compound  space group  case  theory  result  measured
tantalum niobium nitride (Ta2NbN3)  P-6  under biaxial strain of +2% in the (10-10) plane  PBEsol  lattice constant c 2.953 Å; density 11.93 g/cm³; mean distance to the nearest neighbour 2.080 Å; shortest distance from Nb to its first shell of neighbours 2.180 Å; longest distance from Nb to its first shell of neighbours 2.202 Å; strain normal to the (10-10) plane -1.351 %  -
MnFe4B2P  I4/mcm  -1.5% biaxial strain in the (100) plane  PBEsol  lattice constant c 9.957 Å; density 7.530 g/cm³; mean distance to the nearest neighbour 2.056 Å; shortest distance from Mn to its first shell of neighbours 2.128 Å; longest distance from Mn to its first shell of neighbours 2.187 Å; strain normal to the (100) plane 1.483 %  -
ordered PtIn1.5Ga0.5  P-4m2  uniaxial strain ∥ [100]: +2%  PBE  lattice constant c 6.335 Å; density 10.34 g/cm³; mean distance to the nearest neighbour 2.731 Å; shortest distance from Pt to its first shell of neighbours 2.693 Å; longest distance from Pt to its first shell of neighbours 2.820 Å; mean transverse strain -0.816 %  -
SnSi6C7  R3m  -1.5% uniaxial strain along [11-20]  PBE  lattice constant c 54.69 Å; density 3.945 g/cm³; mean distance to the nearest neighbour 1.903 Å; shortest distance from C to its first shell of neighbours 1.848 Å; longest distance from C to its first shell of neighbours 2.052 Å; mean transverse strain 0.220 %  -
Chevrel-phase LiMo6Se8  -  uniaxial strain ∥ [1-100]: +3%  PBEsol  lattice constant c 11.28 Å; density 6.768 g/cm³; mean distance to the nearest neighbour 2.523 Å; mean transverse strain -0.986 %  -
intermetallic Fe3Co  R-3m  uniaxial strain ∥ [11-20]: +0.5%  PBE  lattice constant c 24.21 Å; density 8.695 g/cm³; mean distance to the nearest neighbour 2.466 Å; shortest distance from Co to its first shell of neighbours 2.484 Å; longest distance from Co to its first shell of neighbours 2.496 Å; mean transverse strain -0.105 %  -
CuInSSe  R3m  +0.5% uniaxial strain along [11-20]  PBE  lattice constant c 20.09 Å; density 5.104 g/cm³; mean distance to the nearest neighbour 2.446 Å; shortest distance from Se to its first shell of neighbours 2.663 Å; longest distance from Se to its first shell of neighbours 2.667 Å; mean transverse strain -0.166 %  -
boron subphosphide  R-3m  under biaxial strain of -1% in the (10-10) plane  PBEsol  lattice constant c 11.68 Å; density 2.666 g/cm³; mean distance to the nearest neighbour 1.751 Å; shortest distance from P to its first shell of neighbours 1.897 Å; longest distance from P to its first shell of neighbours 1.909 Å; strain normal to the (10-10) plane 0.373 %  unstrained B6P (R-3m): a = 5.989, c = 11.859 Å (powder X-ray diffraction), density = 2.6 g/cm³ (crystal or theoretical maximum density)
intermetallic PtNi3AuZn3  P-4m2  under biaxial strain of -0.8% in the (100) plane  PBE  lattice constant c 7.491 Å; density 11.91 g/cm³; mean distance to the nearest neighbour 2.636 Å; shortest distance from Pt to its first shell of neighbours 2.653 Å; longest distance from Pt to its first shell of neighbours 2.693 Å; strain normal to the (100) plane 1.041 %  -
Nb2CN  R-3m  under biaxial strain of -1% in the (10-10) plane  PBEsol  lattice constant c 15.18 Å; density 8.227 g/cm³; mean distance to the nearest neighbour 2.176 Å; shortest distance from C to its first shell of neighbours 2.152 Å; longest distance from C to its first shell of neighbours 2.163 Å; strain normal to the (10-10) plane 0.731 %  -
Hg6SeS2Te3  P31m  under biaxial strain of -1.5% in the (10-10) plane  PBEsol  lattice constant c 7.129 Å; density 7.965 g/cm³; mean distance to the nearest neighbour 2.621 Å; shortest distance from Te to its first shell of neighbours 2.752 Å; longest distance from Te to its first shell of neighbours 2.805 Å; strain normal to the (10-10) plane 1.851 %  -
β-Si3N4  P63/m  +1% biaxial strain in the (10-10) plane  PBEsol  lattice constant c 2.940 Å; density 3.137 g/cm³; mean distance to the nearest neighbour 1.741 Å; shortest distance from N to its first shell of neighbours 1.735 Å; longest distance from N to its first shell of neighbours 1.752 Å; strain normal to the (10-10) plane -0.741 %  unstrained Si3N4 (β (hP14), P63/m): a = 7.608, c = 2.911 Å; unstrained Si3N4 (β, P63/m): density = 3.1 g/cm³ (ceramic, hot-pressed)